Relaxed structures from a DFT study of interstitial W in BaTiO3 (P4mm)

They can include metastable forms and reference structures, such as a clean host or a free molecule. Learned potentials proposed many of the starting structures, and made any amorphous part.

A periodic cell (Ba26O78Ti26W, charge +1, atomic moments summing to 2.8 μB), relaxed in r2SCAN:
131
Lattice="11.9159 3.972 0 0 11.9159 -4.1134 3.972 0 12.3402" pbc="T T T"
Ti 2.032 9.892 -2.152
Ti 9.93 9.962 -2.16
Ti 9.891 13.863 -2.166
Ti 5.96 9.952 -2.148
O 2.008 7.931 -1.998
O 5.963 7.939 -1.999
O 3.98 9.914 -1.999
O 7.946 9.933 -2.008
O 11.926 9.931 -2.005
O 2.047 11.919 -1.96
O 5.945 11.914 -2.003
O 9.919 11.903 -2.004
O 11.918 13.826 -1.969
O 7.935 13.879 -2.011
Ba 7.955 3.968 -0.055
Ba 11.929 7.938 -0.055
Ba 3.991 3.979 -0.04
Ba 3.987 7.939 -0.02
Ba 7.939 7.953 -0.047
Ba 3.975 11.917 0.007
Ba 7.941 11.911 -0.026
Ba 11.92 11.921 0.006
O 1.978 1.971 0.115
O 5.961 1.982 0.105
O 9.957 5.942 0.094
O 1.991 5.952 0.107
O 5.973 5.953 0.097
O 5.961 9.931 0.104
O 9.941 9.929 0.105
O 1.973 9.941 0.162
O 9.946 13.917 0.157
Ti 2.043 2.03 1.95
Ti 1.994 5.935 1.947
Ti 5.967 5.937 1.942
Ti 9.892 5.992 1.93
Ti 5.998 9.901 1.949
Ti 9.947 9.909 1.942
Ti 5.97 1.984 1.951
Ti 2.048 9.866 2.015
Ti 9.897 13.849 2.009
O 3.983 2.006 2.108
O 2.007 3.982 2.109
O 5.978 3.978 2.099
O 9.854 3.975 2.134
W 11.907 3.963 2.072
O 3.985 5.954 2.095
O 7.944 5.978 2.093
O 11.921 6.017 2.142
O 2.004 7.928 2.112
O 5.965 7.947 2.087
O 9.924 7.954 2.095
O 3.981 9.913 2.114
O 7.949 9.93 2.088
O 11.922 9.925 2.101
O 5.955 11.924 2.096
O 9.918 11.903 2.114
O 7.939 13.893 2.11
O 11.905 13.855 2.196
Ba 3.993 11.915 4.021
Ba 3.995 3.976 4.081
Ba 7.958 3.973 4.111
Ba 3.996 7.913 4.072
Ba 7.963 7.928 4.066
Ba 11.919 7.936 4.112
Ba 7.949 11.899 4.075
Ba 11.903 11.888 4.079
O 5.966 1.994 4.225
O 5.975 5.959 4.224
O 5.994 9.897 4.17
O 9.933 9.917 4.233
O 13.909 9.922 4.23
O 13.897 13.85 4.187
O 9.911 13.879 4.234
O 1.981 1.986 4.282
O 9.948 5.949 4.282
Ba 11.929 3.981 4.776
Ti 6.012 9.874 5.998
Ti 13.869 13.85 6.011
Ti 5.98 1.979 6.069
Ti 5.953 5.942 6.064
Ti 9.884 6.017 6.133
Ti 13.955 6.022 6.134
O 3.977 9.871 6.112
Ti 9.943 9.946 6.071
Ti 13.906 9.934 6.066
O 6.018 11.921 6.108
Ti 9.921 13.905 6.069
O 3.989 2.019 6.234
O 5.974 3.992 6.21
O 3.984 5.979 6.213
O 7.94 5.983 6.237
O 5.978 7.953 6.206
O 9.916 7.958 6.243
O 13.925 7.971 6.234
O 7.944 9.919 6.206
O 11.918 9.926 6.22
O 9.921 11.907 6.228
O 13.892 11.91 6.215
O 11.92 13.877 6.203
O 2.034 0.006 6.32
O 9.89 3.972 6.313
O 11.917 6.018 6.315
Ba 3.983 11.917 7.591
Ba 3.993 4.008 8.201
Ba 7.954 3.997 8.201
Ba 3.978 7.959 8.179
Ba 7.941 7.959 8.21
Ba 11.9 7.98 8.211
Ba 7.937 11.918 8.182
Ba 11.906 11.913 8.195
O 5.995 2.019 8.285
Ba 11.904 3.979 8.283
O 5.961 5.978 8.342
O 13.904 6.013 8.302
O 5.944 9.95 8.347
O 9.921 9.94 8.344
O 13.91 9.947 8.339
O 13.922 13.914 8.335
O 9.915 5.984 8.35
Ti 6.002 2.038 10.109
Ti 13.861 6.027 10.129
O 3.99 2.044 10.226
O 13.861 3.964 10.221
Ti 5.947 5.981 10.184
Ti 9.902 5.988 10.194
O 7.95 1.998 10.327
O 5.982 3.973 10.321
O 9.948 3.963 10.331
O 7.957 5.956 10.34
O 11.932 5.972 10.318
O 13.899 7.948 10.328

A periodic cell (Ba12O36Ti12W, charge +2, net moment 4 μB), relaxed in HSE06 with forces of up to 0.14 eV/Å left:
61
Lattice="-3.972 -7.944 -4.1134 3.972 -7.944 4.1134 -7.944 3.972 4.1134" pbc="T T T"
Ti -5.933 -5.965 -2.264
O -5.89 -7.878 -2.063
O -3.908 -9.864 -2.04
O -3.929 -5.929 -2.037
O -1.96 -3.965 -1.987
Ba -7.938 -3.943 -0.619
Ba -3.883 -7.91 -0.064
Ba -7.891 -7.844 -0.062
Ba -3.989 -3.909 -0.062
O -5.935 -9.838 0.041
O -1.91 -13.859 0.053
O -1.918 -9.849 0.145
O -9.893 -5.897 0.064
O -5.911 -5.919 0.118
O -5.982 -1.996 0.139
O -1.93 -1.979 0.125
O -1.976 -5.909 0.199
Ba 0.073 -7.857 0.651
Ti -5.982 -9.884 1.827
Ti -1.957 -9.888 1.94
Ti -10.005 -5.995 1.871
Ti -5.822 -6.026 1.9
Ti -1.988 -1.934 1.924
Ti -10.032 -1.84 1.89
O -1.932 -11.896 2.026
O -7.854 -9.866 2.029
O -3.963 -9.867 2.015
Ti -1.973 -5.842 1.99
O -5.945 -7.877 2.065
O -9.884 -7.813 2.052
O -3.978 -5.912 2.122
O -7.913 -5.81 2.095
O -5.986 -3.966 2.148
O -9.808 -3.918 2.114
Ti -7.913 -3.913 2.084
O -1.977 -3.91 2.131
O -7.977 -2.002 2.149
W -5.895 -1.898 2.088
O -3.889 -1.891 2.065
O -5.908 0.072 2.067
O 0.022 -9.912 2.159
O 2.079 -7.979 2.167
O -1.975 -7.917 2.167
O -0.017 -5.858 2.182
Ba -3.945 -7.966 4.032
Ba -7.935 -7.836 4.049
Ba 0.018 -3.905 4.019
Ba 0.024 -7.917 4.118
Ba -3.973 -3.932 4.087
O -5.917 -1.925 4.093
Ba -7.946 0.006 4.094
O -5.952 -9.872 4.226
O -2.018 -5.928 4.207
O -5.928 -5.938 4.295
Ti -2.027 -5.948 5.988
Ti -5.876 -5.935 6.091
O 0.061 -5.945 6.095
O -1.998 -3.92 6.095
O -3.931 -5.969 6.212
Ti -5.877 -1.917 6.16
Ba -3.924 -3.945 8.149

A periodic cell (Ba12O36Ti12W, charge +1, net moment 3 μB), relaxed in HSE06 with forces of up to 0.14 eV/Å left:
61
Lattice="-3.972 -7.944 -4.1134 3.972 -7.944 4.1134 -7.944 3.972 4.1134" pbc="T T T"
Ti -5.983 -5.926 -2.189
W -4.094 -8.038 -2.039
O -7.974 -5.916 -2.017
O -2.012 -3.997 -2.027
O -2.032 -7.965 -1.948
O -3.995 -5.983 -1.932
Ba -7.952 -3.952 -0.052
Ba -3.934 -11.88 -0.009
Ba -7.922 -7.935 -0.028
Ba -0.051 -7.931 -0.017
Ba -3.95 -3.995 -0.002
O -1.965 -13.892 0.138
O -5.897 -9.867 0.094
O -9.92 -5.944 0.107
O -5.95 -2.019 0.146
O -1.967 -1.98 0.102
O -1.979 -9.944 0.202
O -5.96 -5.961 0.203
O -1.977 -5.948 0.21
Ba -3.892 -7.876 0.645
Ti -5.943 -9.918 1.893
Ti -9.888 -6.012 1.895
Ti -5.875 -1.985 1.946
Ti -1.957 -1.96 1.934
Ti -9.85 -1.929 1.924
Ti -1.913 -9.973 2.001
Ti -6.015 -5.887 1.999
Ti -1.919 -5.842 2.023
O 0.02 -9.98 2.125
O -9.886 -7.955 2.069
O -7.96 -5.959 2.12
O 0.048 -5.923 2.109
O -6.009 -3.975 2.144
O -1.965 -4.006 2.146
O 0.068 -2.126 2.1
O -8.011 -1.99 2.096
O -4.044 -2.014 2.11
O -5.954 0.017 2.078
O -2.159 0.054 2.108
O -1.982 -11.923 2.152
O -3.986 -9.952 2.166
O -5.98 -7.966 2.165
O -1.912 -7.988 2.207
O -3.973 -5.915 2.215
Ba -7.946 -7.982 4.047
Ba 0.046 -7.964 4.031
Ba -3.971 -3.969 4.02
Ba -7.961 0.038 4.025
Ba -3.944 -7.946 4.129
O -6.02 -5.984 4.211
O -1.92 -5.969 4.2
O -6.004 -1.944 4.18
O -6.001 -9.968 4.256
Ti -5.989 -5.982 5.997
Ti -1.902 -6.007 5.987
Ti -6.004 -1.939 5.962
O -4.001 -6.007 6.103
O -6.007 -3.975 6.104
O -1.961 -3.96 6.112
O -3.971 -1.962 6.1
Ba -3.971 -3.979 7.587

A periodic cell (Ba12O36Ti12W, net moment 2 μB), relaxed in HSE06 with forces of up to 0.16 eV/Å left:
61
Lattice="-3.972 -7.944 -4.1134 3.972 -7.944 4.1134 -7.944 3.972 4.1134" pbc="T T T"
Ti -5.902 -5.971 -2.228
O -5.912 -7.901 -2.06
O -3.869 -9.837 -2.026
O -3.95 -5.949 -2.029
O -2.017 -3.943 -1.986
Ba -7.97 -3.962 -0.599
Ba -3.935 -11.839 -0.083
Ba -7.937 -7.877 -0.072
Ba -3.879 -7.914 -0.05
Ba -3.982 -3.931 -0.066
O -5.952 -9.843 0.037
O -1.909 -13.866 0.081
O -5.92 -5.959 0.07
O -9.881 -5.878 0.068
O -1.926 -1.99 0.127
O -1.917 -9.842 0.181
O -1.96 -5.906 0.205
Ba 0.043 -7.883 0.622
Ti -5.984 -9.862 1.839
Ti -5.886 -5.975 1.877
Ti -9.957 -5.939 1.903
Ti -9.971 -1.882 1.892
Ti -2.026 -1.946 1.939
O -1.944 -11.912 2.031
O -7.888 -9.865 2.039
O -3.992 -9.868 2.018
Ti -1.954 -9.897 2.041
Ti -2.018 -5.862 2.009
O -5.803 -4.041 2.05
O -3.888 -1.946 2.049
O -5.957 0.087 2.039
O -5.961 -7.9 2.057
O -9.852 -7.77 2.067
O -3.941 -5.963 2.109
O -7.868 -5.778 2.084
O -9.761 -3.874 2.111
O -1.956 -3.918 2.141
Ti -7.746 -3.769 2.078
W -5.971 -1.985 2.058
O -8.033 -1.826 2.088
O 0.018 -9.912 2.165
O 2.05 -8 2.175
O -1.965 -7.901 2.171
O 0.024 -5.868 2.193
Ba -3.96 -7.956 4.031
O -2.002 -9.926 4.106
Ba 0.01 -7.928 4.136
Ba -7.933 -7.827 4.067
Ba -3.986 -3.941 4.099
O -5.929 -1.933 4.106
Ba -7.93 0.012 4.115
O -5.977 -9.872 4.208
O -2.016 -5.917 4.196
O -5.931 -5.94 4.288
Ti -2.022 -5.998 6
Ti -5.883 -5.954 6.103
O 0.039 -5.96 6.104
O -2.017 -3.9 6.098
O -3.945 -5.965 6.219
Ti -5.898 -1.917 6.171
Ba -3.935 -3.948 8.153

A periodic cell (Ba12O36Ti12W, charge +2), relaxed in HSE06 with forces of up to 0.16 eV/Å left:
61
Lattice="-3.972 -7.944 -4.1134 3.972 -7.944 4.1134 -7.944 3.972 4.1134" pbc="T T T"
Ti -5.93 -5.973 -2.246
O -5.922 -7.888 -2.064
O -3.861 -9.847 -2.036
O -3.943 -5.939 -2.046
O -2.017 -3.909 -2.002
Ba -7.977 -3.986 -0.518
Ba -3.904 -7.918 -0.078
Ba -3.974 -3.932 -0.078
O -1.915 -13.844 0.046
Ba -0.024 -3.918 0.011
O -5.936 -9.859 0.067
O -1.92 -9.858 0.144
O -5.916 -5.959 0.057
O -9.869 -5.885 0.097
O -1.963 -1.96 0.146
O -1.956 -5.919 0.184
O -5.946 -1.953 0.164
Ba -0.001 -7.895 0.522
Ti -5.974 -9.888 1.859
Ti -1.977 -9.906 1.939
Ti -5.888 -6.011 1.856
Ti -9.953 -5.948 1.896
Ti -2.046 -1.955 1.944
Ti -9.997 -1.885 1.886
O -3.924 -13.878 2.01
O -5.952 -11.855 2.021
O -7.914 -9.867 2.048
Ti -2.039 -5.875 1.976
O -1.948 -11.879 2.057
O -3.953 -9.882 2.051
O -5.946 -7.904 2.062
O -1.947 -7.91 2.15
O 2.039 -7.858 2.135
O -9.839 -7.839 2.074
O -3.925 -5.971 2.093
O 0.093 -5.877 2.131
O -7.829 -5.769 2.083
O -5.768 -4.052 2.054
O -9.73 -3.864 2.108
O -1.947 -3.93 2.127
Ti -7.688 -3.72 2.09
W -6.014 -2.016 2.068
O -3.921 -1.977 2.11
O -8.035 -1.781 2.101
O -5.99 0.068 2.104
O 0.02 -9.876 2.153
Ba -3.966 -7.94 4.03
Ba 0.024 -3.933 4.012
Ba -3.963 0.056 4.042
Ba -7.922 -7.852 4.051
Ba -0.007 -7.926 4.122
Ba -3.95 -3.968 4.112
O -5.958 -9.88 4.205
O -2.002 -5.941 4.218
O -5.935 -1.937 4.164
O -5.944 -5.906 4.3
Ti -2.038 -6 6.01
Ti -5.916 -5.973 6.081
Ti -5.909 -1.95 6.108
O -3.958 -5.92 6.226
Ba -3.941 -3.94 8.152

A periodic cell (Ba12O36Ti12W, charge +2), relaxed in HSE06 with forces of up to 0.11 eV/Å left:
61
Lattice="-3.972 -7.944 -4.1134 3.972 -7.944 4.1134 -7.944 3.972 4.1134" pbc="T T T"
Ti -5.926 -5.979 -2.267
O -5.897 -7.881 -2.068
O -3.865 -9.847 -2.04
O -3.922 -5.941 -2.04
O -1.998 -3.925 -1.99
Ba -7.992 -3.991 -0.625
Ba -7.924 -7.865 -0.07
Ba -3.893 -7.916 -0.073
Ba -3.98 -3.939 -0.071
O -1.894 -13.842 0.04
O -5.939 -9.838 0.044
Ba -0.028 -3.936 0.01
O -9.882 -5.889 0.075
O -5.916 -5.948 0.071
O -1.955 -1.96 0.142
O -1.92 -9.858 0.158
O -1.961 -5.924 0.207
O -5.986 -1.995 0.183
Ba -0.005 -7.909 0.615
Ti -5.992 -9.881 1.834
Ti -1.992 -9.916 1.945
Ti -9.962 -5.957 1.882
Ti -5.89 -5.999 1.857
Ti -2.024 -1.951 1.942
Ti -9.991 -1.895 1.887
O -1.938 -11.884 2.039
O -3.96 -9.874 2.029
O -7.905 -9.843 2.036
Ti -2.059 -5.87 1.995
O -5.95 -7.888 2.064
O -9.836 -7.824 2.066
O 2.056 -7.849 2.149
O -3.937 -5.96 2.106
O 0.108 -5.86 2.143
O -7.856 -5.753 2.085
O -5.799 -4.029 2.083
O -9.721 -3.884 2.112
O -1.951 -3.923 2.128
Ti -7.723 -3.764 2.07
W -5.942 -1.956 2.091
O -3.904 -1.94 2.105
O -7.994 -1.834 2.134
O -5.97 0.091 2.083
O 0.02 -9.901 2.192
O -1.971 -7.918 2.187
Ba -3.969 -7.951 4.033
Ba -7.925 -7.845 4.049
Ba 0.025 -3.929 4.001
Ba -0.001 -7.921 4.126
Ba -3.966 -3.973 4.112
O -5.948 -9.879 4.221
O -2.009 -5.934 4.199
O -5.935 -1.939 4.159
O -5.951 -5.92 4.318
Ti -2.05 -6.001 5.996
Ti -5.912 -5.996 6.098
O 0.06 -5.963 6.083
O -2.021 -3.893 6.091
Ti -5.908 -1.952 6.11
O -3.961 -5.931 6.223
Ba -3.939 -3.942 8.142

A periodic cell (Ba12O36Ti12W, charge +2, net moment 4 μB), relaxed in DD-RSH-CAM with forces of up to 0.12 eV/Å left:
61
Lattice="-3.972 -7.944 -4.1134 3.972 -7.944 4.1134 -7.944 3.972 4.1134" pbc="T T T"
Ti -5.925 -5.962 -2.27
O -5.885 -7.87 -2.066
O -3.912 -9.869 -2.043
O -3.926 -5.925 -2.039
O -1.955 -3.968 -1.989
Ba -7.935 -3.944 -0.627
Ba -3.878 -7.912 -0.062
Ba -7.891 -7.845 -0.066
Ba -3.982 -3.903 -0.062
O -1.904 -13.855 0.055
O -5.928 -9.839 0.051
O -9.903 -5.899 0.071
O -5.903 -5.919 0.123
O -5.977 -1.997 0.126
O -1.922 -1.983 0.131
O -1.917 -9.845 0.162
O -1.977 -5.91 0.217
Ba 0.074 -7.849 0.656
Ti -5.983 -9.879 1.827
Ti -1.957 -9.882 1.946
Ti -10.018 -6.006 1.864
Ti -5.816 -6.029 1.894
Ti -1.99 -1.933 1.923
Ti -10.032 -1.834 1.883
O -3.899 -13.885 1.984
O -1.93 -11.893 2.028
O -7.848 -9.865 2.029
O -3.961 -9.871 2.02
Ti -1.972 -5.833 1.998
O -5.939 -7.875 2.064
O -9.888 -7.81 2.059
O -3.983 -5.903 2.125
O -7.919 -5.815 2.082
O -6.021 -3.973 2.142
O -9.819 -3.928 2.105
Ti -7.939 -3.939 2.09
O -1.977 -3.91 2.132
O -7.99 -2.035 2.139
W -5.897 -1.894 2.078
O -3.874 -1.885 2.064
O -5.9 0.082 2.063
O 0.029 -9.911 2.157
O 2.077 -7.992 2.168
O -1.974 -7.918 2.17
O -0.023 -5.861 2.185
Ba -3.941 -7.963 4.035
Ba -7.936 -7.824 4.047
Ba 0.017 -3.906 4.021
Ba 0.025 -7.918 4.125
Ba -3.982 -3.923 4.08
O -5.917 -1.923 4.092
Ba -7.948 -0.007 4.08
O -5.953 -9.868 4.232
O -2.019 -5.923 4.21
O -5.931 -5.94 4.305
Ti -2.033 -5.948 5.985
Ti -5.875 -5.932 6.09
O -1.994 -3.92 6.093
O -3.924 -5.968 6.209
Ti -5.873 -1.912 6.164
Ba -3.924 -3.945 8.143

A periodic cell (Ba12O36Ti12W, charge +1, net moment 3 μB), relaxed in DD-RSH-CAM with forces of up to 0.11 eV/Å left:
61
Lattice="-3.972 -7.944 -4.1134 3.972 -7.944 4.1134 -7.944 3.972 4.1134" pbc="T T T"
Ti -6.007 -5.895 -2.201
O -3.871 -10.05 -2.017
W -4.064 -8.022 -2.038
O -2.011 -7.969 -1.967
O -6.095 -7.855 -2
O -2.01 -3.997 -2.028
O -4.004 -5.974 -1.942
Ba -7.958 -3.949 -0.053
Ba -3.937 -11.862 -0.021
Ba -0.057 -7.936 -0.018
Ba -3.954 -4.006 0.001
O -1.974 -13.87 0.141
O -5.903 -9.877 0.097
O -9.9 -5.956 0.101
O -1.965 -1.98 0.076
O -1.973 -9.947 0.232
O -5.965 -5.951 0.231
O -1.979 -5.96 0.223
O -5.958 -2.023 0.15
Ba -3.9 -7.877 0.652
Ti -5.947 -9.92 1.888
Ti -9.868 -6.029 1.876
Ti -5.893 -1.99 1.944
Ti -1.976 -1.981 1.931
Ti -9.858 -1.929 1.92
Ti -1.914 -9.965 2.013
Ti -6.013 -5.886 2.011
Ti -1.911 -5.853 2.027
O -3.992 -13.859 2.084
O 0.02 -9.982 2.132
O -9.884 -7.952 2.056
O -7.96 -5.965 2.127
O 0.051 -5.927 2.104
O -1.963 -4.031 2.145
O -8.015 -1.98 2.095
O -4.067 -2.01 2.107
O -5.952 0.025 2.067
O -1.987 -11.928 2.159
O -3.993 -9.954 2.161
O -5.982 -7.975 2.161
O -1.915 -7.999 2.214
O -3.981 -5.92 2.22
O -6.014 -3.975 2.152
Ba -7.943 -7.982 4.044
Ba 0.053 -7.965 4.041
Ba -3.979 -3.975 4.019
Ba -7.962 0.041 4.025
Ba -3.952 -7.946 4.127
Ba -3.933 0.007 4.067
O -6.023 -5.986 4.232
O -1.917 -5.97 4.2
O -6.006 -1.942 4.181
O -5.999 -9.962 4.264
Ti -6.001 -5.989 6.017
Ti -1.914 -6.009 5.979
Ti -6.003 -1.945 5.952
O -3.985 -6.003 6.101
O -6.006 -3.966 6.103
O -1.964 -3.962 6.113
O -3.973 -1.967 6.099
Ba -3.974 -3.98 7.59

A periodic cell (Ba12O36Ti12W, charge +2), relaxed in DD-RSH-CAM with forces of up to 0.12 eV/Å left:
61
Lattice="-3.972 -7.944 -4.1134 3.972 -7.944 4.1134 -7.944 3.972 4.1134" pbc="T T T"
Ti -5.929 -5.976 -2.251
O -5.922 -7.889 -2.07
O -3.942 -5.936 -2.053
O -3.844 -9.845 -2.039
O -2.019 -3.913 -2.003
Ba -7.98 -3.991 -0.521
Ba -3.901 -7.918 -0.09
Ba -3.977 -3.936 -0.077
Ba -0.029 -3.926 0.011
O -1.913 -13.843 0.057
O -5.933 -9.86 0.068
O -5.908 -5.963 0.06
O -9.87 -5.884 0.096
O -1.914 -9.854 0.154
O -1.956 -5.923 0.207
O -1.963 -1.964 0.153
O -5.936 -1.945 0.18
Ba -0.005 -7.898 0.53
Ti -5.886 -6.017 1.844
Ti -5.981 -9.887 1.853
Ti -1.983 -9.911 1.934
Ti -9.95 -5.949 1.887
Ti -2.047 -1.958 1.944
Ti -10.003 -1.888 1.874
O -3.921 -13.874 2.01
O -5.951 -11.845 2.022
O -7.909 -9.864 2.043
Ti -2.048 -5.876 1.983
O -1.948 -11.874 2.06
O -3.95 -9.883 2.052
O -5.942 -7.9 2.054
O -9.831 -7.832 2.071
O 2.035 -7.845 2.13
O -3.927 -5.971 2.095
O 0.104 -5.881 2.132
O -7.817 -5.761 2.075
O -5.78 -4.064 2.055
O -9.728 -3.857 2.099
O -1.947 -3.932 2.13
Ti -7.686 -3.716 2.092
W -6.014 -2.017 2.07
O -3.905 -1.982 2.111
O -8.05 -1.797 2.095
O -5.998 0.083 2.106
O 0.021 -9.869 2.152
O -1.942 -7.914 2.15
Ba -3.969 -7.944 4.028
Ba -7.922 -7.848 4.038
Ba 0.027 -3.932 4.009
Ba -3.962 0.053 4.03
Ba -0.009 -7.925 4.128
Ba -3.955 -3.973 4.109
O -5.966 -9.872 4.206
O -2.007 -5.942 4.224
O -5.927 -1.932 4.185
O -5.948 -5.907 4.323
Ti -2.047 -5.999 6.009
Ti -5.921 -5.983 6.088
Ti -5.909 -1.951 6.101
O -3.959 -5.92 6.226
Ba -3.947 -3.941 8.147

A periodic cell (Ba12O36Ti12W), relaxed in HSE06 with forces of up to 0.14 eV/Å left:
61
Lattice="-3.972 -7.944 -4.1134 3.972 -7.944 4.1134 -7.944 3.972 4.1134" pbc="T T T"
Ti -5.904 -5.965 -2.232
O -5.907 -7.902 -2.059
O -3.863 -9.835 -2.029
O -3.94 -5.954 -2.026
O -2.014 -3.953 -1.986
Ba -7.987 -3.976 -0.621
Ba -3.931 -11.838 -0.085
Ba -3.969 -3.931 -0.056
O -5.95 -9.839 0.035
Ba -3.872 -7.92 -0.044
O -1.906 -13.866 0.076
O -5.921 -5.958 0.065
O -9.882 -5.874 0.066
O -1.915 -1.992 0.122
O -1.92 -9.846 0.173
O -1.956 -5.911 0.214
Ba 0.024 -7.894 0.631
Ti -5.987 -9.865 1.839
Ti -5.88 -5.978 1.87
Ti -9.955 -5.942 1.904
Ti -9.973 -1.876 1.882
Ti -2.019 -1.941 1.94
O -1.942 -11.925 2.032
O -7.892 -9.859 2.042
O -4 -9.868 2.021
Ti -2.011 -5.855 2.021
O -5.802 -4.034 2.045
O -3.876 -1.94 2.049
O -5.952 0.097 2.036
Ti -1.954 -9.89 2.065
O -5.963 -7.89 2.06
O -9.85 -7.775 2.067
O -3.945 -5.962 2.112
O -7.865 -5.772 2.084
O -9.75 -3.877 2.111
O -1.953 -3.918 2.143
Ti -7.744 -3.775 2.069
W -5.951 -1.968 2.054
O -8.024 -1.836 2.082
O 0.022 -9.919 2.173
O 2.045 -8 2.177
O -1.972 -7.904 2.179
O 0.022 -5.875 2.198
Ba -3.967 -7.946 4.041
Ba -3.974 0.059 4.044
O -2.02 -9.945 4.073
Ba 0.009 -7.927 4.143
Ba -7.939 -7.817 4.071
Ba -3.993 -3.934 4.1
O -5.94 -1.943 4.114
Ba -7.926 0.005 4.115
O -5.976 -9.875 4.201
O -2.021 -5.911 4.191
O -5.936 -5.936 4.296
Ti -2.029 -5.997 6.001
O 0.042 -5.962 6.101
Ti -5.889 -5.946 6.11
O -2.021 -3.889 6.091
O -3.945 -5.962 6.222
Ti -5.9 -1.917 6.166
Ba -3.938 -3.946 8.152

A periodic cell (Ba12O36Ti12W, atomic moments summing to 1.8 μB), relaxed in r2SCAN with forces of up to 0.29 eV/Å left:
61
Lattice="-3.972 -7.944 -4.1134 3.972 -7.944 4.1134 -7.944 3.972 4.1134" pbc="T T T"
Ti -5.901 -5.959 -2.2
O -5.902 -7.903 -2.069
O -3.881 -9.861 -2.041
O -3.942 -5.937 -2.036
O -2.008 -3.923 -2.013
Ba -7.977 -3.971 -0.568
Ba -3.933 -11.865 -0.083
O -1.917 -13.855 0.027
O -5.953 -9.853 0.015
Ba -7.916 -7.865 -0.046
Ba -3.892 -7.911 -0.038
O -9.886 -5.904 0.049
O -5.932 -5.943 0.031
Ba -3.956 -3.943 -0.036
Ba -0.009 -3.931 0.021
O -5.988 -1.988 0.041
O -1.932 -9.858 0.118
O -1.959 -5.923 0.143
O -1.938 -1.963 0.08
Ba 0.008 -7.908 0.575
Ti -5.974 -9.863 1.878
Ti -5.881 -5.96 1.926
Ti -9.943 -5.949 1.947
Ti -9.948 -1.882 1.937
O -1.937 -11.905 2.013
O -3.996 -9.863 2.017
O -5.966 -7.899 2.037
Ti -2.005 -5.875 2.037
O -5.785 -4.005 2.034
Ti -2.017 -1.942 1.977
O -7.922 -9.857 2.053
Ti -1.959 -9.899 2.056
O -9.852 -7.858 2.058
O 2.052 -7.901 2.149
O -3.938 -5.963 2.098
O -7.881 -5.792 2.093
O -9.764 -3.899 2.082
O -1.959 -3.92 2.102
Ti -7.743 -3.777 2.066
W -5.959 -1.97 2.081
O -3.923 -1.949 2.074
O -7.999 -1.809 2.109
O -5.966 0.053 2.052
O 0.012 -9.913 2.171
O -1.984 -7.91 2.162
O 0.053 -5.875 2.154
Ba -7.898 -11.872 4.065
Ba -3.973 -7.933 4.066
Ba -7.923 -7.847 4.084
Ba -3.961 -3.956 4.116
O -5.944 -1.942 4.148
O -5.953 -9.885 4.186
Ba 0.018 -7.916 4.155
O -5.944 -5.909 4.247
O -2.004 -5.92 4.159
Ti -2.013 -5.991 6.046
O 0.038 -5.969 6.104
Ti -5.892 -5.94 6.145
O -2.023 -3.907 6.077
Ti -5.896 -1.924 6.138
O -3.954 -5.946 6.21

A periodic cell (Ba12O36Ti12W, charge +2), relaxed in DD-RSH-CAM with forces of up to 0.17 eV/Å left:
61
Lattice="-3.972 -7.944 -4.1134 3.972 -7.944 4.1134 -7.944 3.972 4.1134" pbc="T T T"
Ti -5.925 -5.982 -2.273
O -5.897 -7.881 -2.082
O -3.85 -9.849 -2.04
O -3.917 -5.94 -2.042
O -1.992 -3.928 -1.98
Ba -7.999 -4 -0.629
Ba -3.898 -7.918 -0.082
Ba -3.988 -3.935 -0.068
O -1.886 -13.842 0.042
O -5.94 -9.837 0.043
Ba -0.022 -3.948 0.018
O -5.913 -5.955 0.072
O -9.882 -5.888 0.075
O -1.947 -1.965 0.146
O -1.916 -9.855 0.173
O -1.964 -5.926 0.23
O -5.994 -2 0.161
Ba -0.012 -7.911 0.628
Ti -6.001 -9.873 1.824
Ti -5.88 -6.002 1.844
Ti -1.996 -9.918 1.949
Ti -9.952 -5.958 1.869
Ti -2.014 -1.954 1.94
Ti -9.996 -1.891 1.886
O -1.941 -11.886 2.039
O -3.958 -9.877 2.027
O -7.9 -9.836 2.036
Ti -2.069 -5.871 2.006
O -5.949 -7.883 2.057
O -9.826 -7.816 2.072
O 2.056 -7.833 2.149
O -3.938 -5.959 2.107
O 0.126 -5.864 2.147
O -7.847 -5.75 2.073
O -5.812 -4.048 2.083
O -9.716 -3.884 2.107
O -1.954 -3.927 2.131
Ti -7.721 -3.764 2.069
W -5.941 -1.954 2.074
O -3.886 -1.947 2.103
O -8.002 -1.849 2.146
O -5.978 0.119 2.073
O 0.025 -9.9 2.192
O -1.976 -7.916 2.183
Ba -3.974 -7.957 4.033
Ba 0.026 -3.93 3.995
Ba -3.963 0.071 4.021
Ba -0.015 -7.931 4.132
Ba -7.919 -7.84 4.051
Ba -3.981 -3.971 4.11
O -5.947 -9.875 4.233
O -2.018 -5.923 4.198
O -5.932 -1.939 4.187
O -5.954 -5.921 4.343
Ti -2.063 -5.996 5.99
Ti -5.92 -6.006 6.108
O 0.073 -5.955 6.077
O -2.02 -3.874 6.089
Ti -5.909 -1.953 6.106
O -3.961 -5.927 6.223
Ba -3.937 -3.944 8.142
